theta-CuAl2 in I4/mcm, No. 140, W(Al) center by r²SCAN (remark: not checked against measurements) -> relaxation volume -2.7 Å^3, dE_f/dε for biaxial strain in the (001) plane, tension positive 0 meV/%, strain coefficient of the formation energy for uniaxial stress along [100], tension positive 0 meV/%
gas-phase addition reaction of MoO2Br2 with NH3 giving MoO(NH2)(OH)Br2 by ωB97X-D3(BJ) -> S(TS) − S(separated reactants) at 298 K and 1 bar on the singlet spin surface -150.9 J/(mol K), ZPE contribution to ΔH‡ relative to the separated reactants on the singlet surface -1.4 kJ/mol
reaction RuO(Cp)* → RuO* + (Cp)* on Ru(0001) by harmonic transition-state theory on optB88-vdW//rev-vdW-DF2 (remark: the same calculation in rev-vdW-DF2 missed its lab check on barriers; only an estimate, as no saddle converged) -> log10 of the rate constant of the forward reaction in s⁻¹ at 200 °C 4.8, log10 of the rate constant of the forward reaction in s⁻¹ at 300 °C 6.1, log10 of the rate constant of the forward reaction in s⁻¹ at 400 °C 7.1, log10 of the backward rate constant in site⁻¹ s⁻¹ at 300 °C and unit coverages 4.4
Si–H cleavage reaction of Si(OH)F2-H with OH⁻ in water, with 3 extra explicit water molecules and 1 M etchant, via an associative route by PBE0-D3(BJ)/SMD//B3LYP-D4 (remark: this method missed its lab check) -> ΔG of the reactant complex vs. separated reactants (25 °C) -35.4 kJ/mol, ΔG(separated reactants → TS1) for Si-O formation with 2 H transfers at 25 °C 17.1 kJ/mol, relative Gibbs energy of intermediate 1 (adduct, 25 °C, separated reactants = 0) -48.6 kJ/mol, ΔG‡(TS2) with respect to the separated reactants for Si–H bond scission at 25 °C 14.5 kJ/mol, ΔG of the second intermediate vs. separated reactants (bond broken, new group bound to the center, 25 °C) -3.7 kJ/mol, ΔG(TS3, 2 H transfers) vs. separated reactants at 25 °C 1.6 kJ/mol
4H-SiC, P(C)-F(C) pair, energetically preferred configuration in each charge state by r²SCAN (remark: not checked against measurements) -> V_rel (q = +2, E_F = VBM) 15.5 Å^3, Ω_rel for q = +2 with E_F at the conduction-band minimum 16.2 Å^3, linear strain dependence of the formation energy under in-plane biaxial tension on (001), defect charge +2, Fermi level pinned at the valence band edge -410 meV/%, lowest slope of formation energy vs. tensile strain among defect orientations, uniaxial stress along [100], charge +2, Fermi level at the valence band maximum -254 meV/%, strain coefficient of the formation energy (tension positive) for uniaxial loading along [100] with free lateral relaxation, most positive over orientations, charge +2, Fermi level at E_V -7 meV/%
Si(111), with one Cl on each top Si atom, etch step (*Si)3SiCl + MeOH(g) → (*Si)3Si(OCH3) + HCl(g) (MeOH replacing Cl), 1.15 nm² cell by HSE06-D3(BJ)//r2SCAN+rVV10 with a ωB97M-V cluster correction (remark: r2SCAN+rVV10 missed its lab check on barriers) -> ΔE‡ relative to the adsorbed reactants 1.71 eV, transition-state energy relative to the separated reactants 1.53 eV, transition-state energy relative to the adsorbed products 1.63 eV, overall barrier height (greatest energy of any state above any preceding one, desorption steps included) 1.71 eV
AlN, interstitial Zn diffusion, path: the lowest for long-range travel within one plane, charge +2 by GGA-PBEsol (remark: not checked against measurements) -> barrier height for migration 0.75 eV
(001)Si/SiO2 structure (model no. 3), Si atom (bonded to 1 O at 1.66 Å and 3 Si at 2.36 to 2.41 Å; 0.8 Å into the Si from the interface) in a stack by r2SCAN ΔSCF on HSE06 geometries (remark: atoms' shifts narrowly missed their lab check; one small model of the interface; the frozen core made Si's shifts 12% too large in test molecules) -> core-level shift (CLS) of Si 2p from its mean binding energy at interior sites of the silicon layer 1.00 eV
gaseous Sn(OH), name: hydroxotin by ωB97M-V//ωB97X-D3(BJ) (remark: not checked against measurements) -> vertical ionization potential 6.87 eV, first adiabatic ionization energy 6.68 eV, electron affinity at the fixed neutral geometry 0.69 eV, electron affinity E(optimized neutral) − E(optimized anion) 0.79 eV, vertical detachment energy of the anion 0.86 eV
amorphous oxide of In and Zn in the atomic ratio 1:3, Zn atom (bonded to 4 O; 3.51 Å from the defect) at an O vacancy (charge 0; the missing O was bonded to 1 In and 3 Zn; nearest metals Zn at 1.7 Å, In at 1.9 Å, Zn at 2.1 Å, Zn at 2.4 Å and Zn at 3.2 Å) by LAK on r2SCAN geometries (remark: such values missed their lab check; a learned potential made the glass; it may ionize in a larger cell; the sign means little, as η is near 1) -> ⁶⁷Zn quadrupolar coupling constant C_Q 18.7 MHz
hydroxylated (101) surface of α-cristobalite SiO2, 4.9 OH nm⁻², all single silanols, reaction O-Hf(OiPr)3* + H2O → O-Hf(OH)(OiPr)2* + iPrOH (co-reactant's ligand exchange; following O-H* + Hf(OiPr)4 → O-Hf(OiPr)3* + iPrOH; the grafted Hf is bonded to one O and one OH of the surface), 1.63 nm² surface cell by r2SCAN+rVV10 (remark: the reference surface relaxed to a lower form) -> d(H–O) at the TS (bond formed) 1.20 Å, d(Hf–O) at the TS (bond formed) 2.19 Å, TS bond length of the O–H bond that is cleaved 1.23 Å, TS bond length of the Hf–O bond that is cleaved 2.27 Å, lower bound on the magnitude of the imaginary frequency at the transition state 683 cm⁻¹
the gas-phase reaction AlH2(CF3) → AlH2 + CF3 by a collision-limit estimate on ωB97M(2)//PBE0-D3(BJ) (remark: not checked against measurements) -> upper-bound log10 k(p→∞) at 200 °C, with k in s⁻¹ -19.7, upper-bound log10 k(p→∞) at 300 °C, with k in s⁻¹ -13.3, upper-bound log10 k(p→∞) at 400 °C, with k in s⁻¹ -8.7
P in place of one Si atom 5.1 Å below the Si-terminated C49-TiSi2(021) surface, axes a < c < b by RPBE on rescaled rev-vdW-DF2 geometries (remark: the same calculation in rev-vdW-DF2 missed its lab check on pure metals; the real surface would probably be partly covered by its own adatoms) -> ΔE for host + PH3(g) → host with P in place of one Si + 3/2 H2(g) + Si(s) 0.09 eV
amorphous InGaZnO4 cooled from the melt at 3 K/ps, O atom (bonded to 2 Ga and 2 Zn; 3.24 Å from the defect) at interstitial H (charge -1; as a hydroxyl; nearest metals Ga at 2.6 Å, Ga at 2.6 Å, Zn at 3.1 Å, Zn at 3.1 Å and Zn at 3.2 Å) by LAK on r2SCAN geometries (remark: such values missed their lab check; a learned potential made the glass; metals trap two of the electrons, and in HSE06 such forms are almost never as stable as charge +1; includes a lasting rearrangement of the glass) -> C_Q(¹⁷O) -3.01 MHz
CuAl(100) surface Cu vacancy (C2/m, Al/Cu-terminated), ideal bulk cut, most stable termination, unit cell with β = 125° by GGA-PBEsol (remark: the same calculation in r2SCAN missed its lab check on pure metals' adatoms; a lower path may exist; this ideal face wouldn't be stable in equilibrium) -> hopping barrier across [0-10] 1.79 eV
tetragonal W2N in I41/amd, No. 141, r2SCAN-relaxed structure by r2SCAN + spin-orbit coupling (remark: the lattice has imaginary phonons at 295 K in one or more functionals) -> ρ₀λ product along a (constant mean free path approximation) 8.38 ×10⁻¹⁶ Ω m², resistivity–mean free path product for transport along c, constant-λ approximation 11.3 ×10⁻¹⁶ Ω m², ρλ (constant λ, from direction-averaged σ) 9.16 ×10⁻¹⁶ Ω m²
one Cu atom adsorbed on the bare (0001) surface of α-Al2O3 by transition-state theory on HSE06//r2SCAN+rVV10 with r2SCAN+rVV10's prefactor (remark: the same calculation in r2SCAN+rVV10 missed its lab check on barriers) -> site-to-site jump frequency per path along the easiest direction at 25 °C 1e+09 s⁻¹, site-to-site jump frequency per path along the easiest direction at 100 °C 4.7e+09 s⁻¹, site-to-site jump frequency per path along the easiest direction at 250 °C 2.6e+10 s⁻¹, site-to-site jump frequency per path along the easiest direction at 400 °C 6.7e+10 s⁻¹
wurtzite Al0.67Sc0.33N with Gd on 8.33% of the cation sites, stress-free, one quasi-random Al28Sc16Gd4N48 cell, lowest unconstrained path found for polarization reversal in 48 formula units by r2SCAN+rVV10 (remark: 4f levels left out) -> cell volume per cation at the saddle point 24.26 Å^3, axial ratio c/a of the saddle-point configuration 1.473, calculated bandgap (at the transition state) 2.68 eV
wurtzite AlN co-doped with Zn (25% of cation sites) and Si (25% of cation sites), fully relaxed Al24Zn12Si12N48 supercell, one special quasi-random structure by GGA-PBEsol -> open-circuit LA velocity along c, v_L^D 9.78 km/s
pristine RuAl(110), Cl atom (bonded to 2 Al and 2 Ru of the surface) of reacted PCl3 (split into P (on Al and Ru) and 3 × Cl (on Al and Ru)), θ = 1.00 nm⁻² by RPBE ΔSCF on r2SCAN+rVV10 geometries (remark: not checked against measurements; other products may be lower) -> Cl 2p3/2 XPS chemical shift referenced to Cl bonded to P in the free PCl3 molecule after addition of the adsorbate-free surface's work function -2.75 eV
polar orthorhombic (Pca21) ZrO2 with Al on 18.8% of the cation sites and compensating vacancies on 4.69% of the O sites, stress-free, one quasi-random Zr26Al6O61 cell, single domain, axis 1 the long one and 3 along the polarization as counted from fluorite by r2SCAN+rVV10 (remark: not checked against measurements; the polar phase is strongly distorted) -> piezoelectric coefficient d31 2.2 pm/V, piezoelectric coefficient d32 -3.1 pm/V, piezoelectric coefficient d15 1.9 pm/V, piezoelectric coefficient d24 22.4 pm/V
gaseous ZrCl4(thf), name: tetrachloro(tetrahydrofuran)zirconium by ωB97M-V without VV10//ωB97X-D3(BJ) (remark: not checked against measurements) -> mean electronic polarisability at zero frequency 21.8 Å^3
gaseous OsBr4, name: osmium tetrabromide by r2SCAN-D4//ωB97X-D3(BJ) (remark: not checked against measurements; a ground state's spin is unsure) -> vertical ionization potential 8.37 eV, first adiabatic ionization energy 8.37 eV, electron affinity at the fixed neutral geometry 2.35 eV, electron affinity E(optimized neutral) − E(optimized anion) 3.40 eV
rutile-type TiO2 with 1 Ga on the Ti sublattice and 1 Cl on the O sublattice per 8-formula-unit cell, lowest-energy config. found, stress = 0, SG Cm, ideal rutile axes, a ≤ b by r2SCAN+rVV10 (remark: not checked against measurements; the cell is polar, so this may be a frozen ferroelectric's response; undoped rutile TiO2 comes out much too soft; includes local shifts around the defects) -> polarization estimated from nominal ionic charges 24.1 μC/cm2
bare m-HfO2(001) surface, ordered monolayer of the sulfonic acid C12H26O3S (R-SO3H → RSO3* + H*, R = dodecyl, H* on a surface anion), areal density 3.79 nm⁻², 1-molecule supercell by r2SCAN+rVV10 on rev-vdW-DF2 geometries (remark: not checked against measurements) -> energy of reaction per attached molecule starting from the unfunctionalised substrate and the gas (negative if downhill) -4.15 eV
orthorhombic IrSi(100) surface in Pnma, No. 62, outer planes as cut: Si/Si/Ir2/Si at depths of 0.0/0.7/1.8/2.8 Å, axes: 5.6 × 3.3 × 6.3 Å by r2SCAN+rVV10//rev-vdW-DF2 (remark: not checked against measurements) -> work function Φ 4.77 eV; vs lab value: IrSi (Pnma): work function 5.08 eV (photoemission in UHV)
H interstitial in amorphous In-Ga-Zn-O (In:Ga:Zn = 3:1:1), E_F at CBM, ½H2 as reference state, 168-atom structure no. 5 by HSE06 (relaxed in HSE06) (remark: a learned potential made the glass; not checked against measurements) -> site-minimum formation energy, charge +1 -1.16 eV, lowest formation energy over sites at charge -1, considering only hydride configurations at -1 0.76 eV
CH3Cl_ads on nickel (111) by detailed balance with unit sticking on r2SCAN+rVV10//rev-vdW-DF2 (remark: the same calculation in rev-vdW-DF2 missed its lab check on binding energies) -> log10 k_des(200 °C) in s⁻¹ 9.2, log10 k_des(300 °C) in s⁻¹ 10.1, log10 k_des(400 °C) in s⁻¹ 10.7
cubic Ir in Fm-3m, No. 225, open ledge with line direction [11-2] on the (111)-oriented surface, unreconstructed, monatomic height by r2SCAN+rVV10 on rescaled PBEsol geometries (remark: this method missed its lab check) -> step energy per unit length relative to that of the close-packed B step (triangular microfacet), as a ratio 1.26, isolated-step energy per unit length (extrapolated from terrace widths of 5.4 to 13.6 Å) 292.3 meV/Å
H atom elimination from GeH2I2 upon gas-phase electron capture to leave the GeHI2⁻ anion by r2SCAN-D4//ωB97X-D3(BJ) (remark: not checked against measurements) -> reaction threshold energy from thermochemistry at 0 K -0.04 eV
cyclo[CH(SiI)CHCHCHCH]* → Cp(ads) + SiI* on the Si-terminated (10-12) surface of NbSi2 by rev-vdW-DF2 (remark: the barrier may be too low, as DFT didn't follow the whole path) -> transition-state Si–C bond length for the bond being broken 2.70 Å, magnitude of the imaginary frequency at the transition state in the rigid-slab approximation 84 cm⁻¹, net charge on the adsorbate at the saddle point (Bader partitioning) -0.75 e, zero-point energy contribution to the forward activation barrier -0.02 eV
cubic GaSb in F-43m, No. 216, nitrogen on an antimony site at an antiphase domain boundary lying on (110), charge state 0, relative to its bulk site by r2SCAN (VASP) (remark: not checked against measurements) -> segregation energy at a site with 3 gallium and 1 antimony neighbours, 1.2 Å from the fault centre 0.327 eV, E_site at d = 3.2 Å from the fault center (next to 4 Ga) -0.065 eV, E_site at d = 5.4 Å from the fault center (next to 4 Ga) -0.005 eV